Simulation summary

At the r2SCAN level, rhombohedral ScBiS3 (space group R3c, No. 161) (-1.6% strain applied along the [1-100] axis) shows a lowest optical phonon at the zone centre (negative if imaginary) of 51.88 cm⁻¹.
At the r2SCAN+rVV10 level, tetragonal FeCuZn6 (space group P4/mmm, No. 123) (remark: not the ground state) shows a net magnetic moment of 0.28 μB per atom.
At the PBEsol level, rhombohedral Ba2PdGe (space group R3m, No. 160) shows a density of states within about 0.2 eV of the Fermi level of 0.600 states/eV per atom, a mean Fermi velocity of 3.297 10⁵ m/s, a shear modulus (Hill average) of 5.87 GPa, a Young's modulus (Hill average) of 15.70 GPa, an elastic constant C11 of 48.55 GPa and an elastic constant C12 of 22.83 GPa.
According to LDA, tetragonal LaPtNAs (space group P4/nmm, No. 129) has a density of states within about 0.2 eV of the Fermi level of 0.440 states/eV per atom.
In experiments on TaCr2 (P63/mmc), the volume is 14.11 Å³/atom (diffraction). According to PET-OMat-S (machine-learned potential), TaCr2 (space group I41/amd) has a volume of 13.9 Å³ per atom.
At the HSE06 level, monoclinic SrLaO4 (space group Cm, No. 8) (+0.75% biaxial strain parallel to (100)) shows a lowest optical phonon at the zone centre (negative if imaginary) of -244.3 cm⁻¹.
When Hf2Pd (I4/mmm) is measured, the volume is 19.48 Å³/atom (diffraction). According to MACE-MPA-0 (machine-learned potential), Hf2Pd (space group I4/mmm) has a volume of 19.5 Å³ per atom.
As measured, GaP (F-43m) has a hole mobility of 150 cm²/(V s) (298 K). As measured, GaP (sphalerite, F-43m) has a hole mobility of 150 cm²/(V s) (293 K). According to PBEsol on HSE06 bands + spin-orbit coupling, wurtzite GaP has a hole mobility at 300 K (in the basal plane) of 269.4 cm²/(V s), a hole mobility at 300 K (along c) of 176.5 cm²/(V s), a hole mobility at 300 K (in the strained plane, on average) of 223.0 cm²/(V s) and a hole mobility at 300 K (normal to the strained plane) of 269.4 cm²/(V s).